Simulation summary

## β-manganese pyrovanadate
PBE+U results
average volume per atom: 13.4 Å^3/atom
lab value: volume 12.85 Å³/atom (diffraction)

## CsCrICl2 [I4/mcm]
r2SCAN meta-GGA results
average volume per atom: 31.5 Å^3/atom

## Ra2AgO3 [Immm]
r2SCAN meta-GGA results
average volume per atom: 19.6 Å^3/atom

## CaS2O6 [R-3m]
HSE06 hybrid DFT results
average volume per atom: 17.5 Å^3/atom

## Na2CuHgF7 [Imma]
r2SCAN meta-GGA results
average volume per atom: 13.2 Å^3/atom

## BaNiPdAs2 [I4/mmm]
r2SCAN meta-GGA results
average volume per atom: 21.2 Å^3/atom

## La(CN)3 [P63/m]
r2SCAN meta-GGA results
average volume per atom: 19.7 Å^3/atom

## CsRbPt [Pnma]
r2SCAN meta-GGA results
average volume per atom: 37.9 Å^3/atom